hexagonal HfN (P63/mmc) by r2SCAN meta-GGA -> bulk modulus K 274 GPa; vs experiment: HfN (Fm-3m): bulk modulus = 260 GPa
orthorhombic CuInK4Te4 (I222) by r2SCAN+rVV10 -> bulk modulus K 20 GPa
tetragonal Mg6N17Nb4Ti8 (I41/a) by r2SCAN meta-GGA -> bulk modulus K 232 GPa
hexagonal AsIrYb (P-62m), without spin polarization by r2SCAN meta-GGA -> bulk modulus K 140 GPa